At the DFT-PBEsol level, Sc4HfCu intermetallic (P4/mmm, #123) shows a calculated bandgap of 0.00 eV.
According to DFT-PBEsol, BeCd4Se5 (beryllium cadmium selenide) (R3m, #160) has a hole effective mass mh* harmonically averaged over directions of 0.206 m_0, a modulus of rigidity (Hill average) of 16.08 GPa, a Young's modulus E in the Hill approximation of 43.90 GPa, an elastic constant C11 of 73.03 GPa and an elastic constant C12 of 41.75 GPa.
At the r2SCAN+rVV10 level, NiSi2 (nickel silicide) (Fm-3m, #225) (-0.75% (110) biaxial strain) shows a mean atomic volume of 12.8 Å³/atom. When unstrained NiSi2 (Fm-3m) is measured, the volume is 13.17 Å³/atom (diffraction).
According to DFT-PBEsol, W2TiC2Si (Cm, #8) has an avg. NN distance at the Ti site (6 neighbors) of 2.502 angstrom.
At the DFT-PBEsol level, CuGaW2O6 (R3) (-0.8% biaxial strain in the (0001) plane) shows a minimum optical phonon frequency ω_min at the Γ point (imaginary modes negative) of -145.6 cm⁻¹.
At the DFT-PBEsol level, FeAl (Imma) (+2% biaxial strain in the (001) plane) shows an average DOS within approximately ±0.2 eV of the Fermi level of 0.771 states/eV per atom, a mean Fermi speed of 3.060 10⁵ m/s, a spin polarisation near the Fermi level of -39.15 %, a largest single-site spin moment (m_max) of 1.903 Bohr magnetons, a strain-induced change in total energy of 8.547 meV per atom and an avg. in-plane stress (+ = tension) of 5.445 GPa. When unstrained FeAl (Pm-3m) is measured, the ordered moment is 0 μB (for Fe).
According to rev-vdW-DF2, AuPSeS (P1, #1) (remark: doubtful: it includes the strain energy of another functional's geometry) has an energy of mixing ΔE_mix (reference states: AuPS2 and AuPSe2, both in space group Cm) of 4.014 meV per atom.
At the r2SCAN+D3(BJ) level, InGa5P3Sb3 (P3m1, #156) (-1% (11-20) biaxial strain) shows a strain-induced change in total energy of 2.254 meV per atom and an avg. in-plane stress (+ = tension) of -1.451 GPa.
At the DFT-r2SCAN level, LaCu4Zn2 intermetallic (I4/mmm, #139) shows an E_f of -0.20 eV atom⁻¹.
At the HSE12s level, V2GaC (R-3m) shows an average DOS within approximately ±0.2 eV of the Fermi level of 0.492 states/eV per atom and a mean Fermi speed of 3.959 10⁵ m/s.
At the DFT-HSE06 level, Be2Si2PSb3 (C2, #5) shows a calculated bandgap of 1.07 eV.
According to DFT-PBEsol, TaVTi4Ga2 (I4/mmm) has an average DOS within approximately ±0.2 eV of the Fermi level of 1.241 states/eV per atom, a spin polarisation near the Fermi level of -8.98 % and a largest single-site spin moment (m_max) of 0.832 Bohr magnetons.
According to DFT-PBEsol, CsCdTlCl6 (cesium cadmium thallium chloride) (P312, #149) (-0.75% (0001) biaxial strain) has a mean atomic volume of 33.7 Å³/atom.
At the DFT-r2SCAN level, ZnCd3Te4 (I-42m) (remark: doubtful) shows a phonon thermal conductivity perpendicular to the c-axis at room temperature of 4.935 W/m·K.
According to DFT-r2SCAN, BaScAgS2Se (Cmcm, #63) (under 1 GPa) has an εs of 25.1.
At the DFT-r2SCAN level, MgCdVO4 (magnesium cadmium vanadium oxide) (Cm, #8) shows a magnetic moment of 0.14 μB/atom.